How well do first-principles methods describe Er2O2Se (P-3m1)?

Volume: calculated: PET-OMat-S (machine-learned potential) 16.99 Å³/atom; MS-PBEl 17.19 Å³/atom; PBE 16.97 Å³/atom; HSE06 16.64 Å³/atom; PBEsol 16.52 Å³/atom; r²SCAN 16.61 Å³/atom | measured: 16.79 Å³/atom (diffraction)
Lattice constant a: calculated: PBEsol 3.742 Å | measured: 3.792 Å (single crystal, 100 K, single-crystal X-ray diffraction)
Lattice constant c: calculated: PBEsol 6.813 Å | measured: 6.736 Å (single crystal, 100 K, single-crystal X-ray diffraction); 6.743 Å (diffraction)